{"compound": "Na2ZrO3", "space_group": "C2/m, No. 12", "method": "DFT-HSE06", "calculated direct band gap [eV]": 6.13, "calculated Eg (with SOC) [eV]": 6.10}
{"compound": "Cs8(N3)7(OH)", "space_group": "Pmm2, No. 25", "method": "DFT-r2SCAN", "D_calc [g/cm3]": 3.31, "formation energy ΔEcp relative to the most competing phases [meV/atom]": 19, "atomization energy per atom [eV atom⁻¹]": 3.88}
{"compound": "β-SnWO4", "method": "DFT-PBEsol", "volume [Å³/atom]": 16, "measured": "SnWO4 (Pnna): volume 13.65 Å³/atom (diffraction)"}
{"compound": "In4Sb2S9", "space_group": "P-3c1, No. 165", "method": "DFT-HSE06", "calculated direct band gap [eV]": 1.54}
{"compound": "Ca3Sc8In3S16", "space_group": "C2/m", "system": "(20-1) surface", "method": "r2SCAN+rVV10", "E_vac − EF [eV]": 3.7}
{"compound": "CsLaF4", "space_group": "Pnma, No. 62", "method": "DFT-r2SCAN", "D_calc [g/cm3]": 5.31, "formation energy ΔEcp relative to the most competing phases [meV/atom]": -11, "atomization energy per atom [eV atom⁻¹]": 5.34}
{"compound": "NaTaN2", "space_group": "R3, No. 146", "method": "the RPA on formation and cohesion (on r2SCAN's orbitals)", "RPA formation energy [eV atom⁻¹]": -0.87, "RPA atomization energy per atom [eV atom⁻¹]": 5.53}
{"compound": "ordered Zn7In0.5Ga1.5O10", "space_group": "Pm, No. 6", "method": "DFT-r2SCAN", "ΔHf [eV atom⁻¹]": -1.7}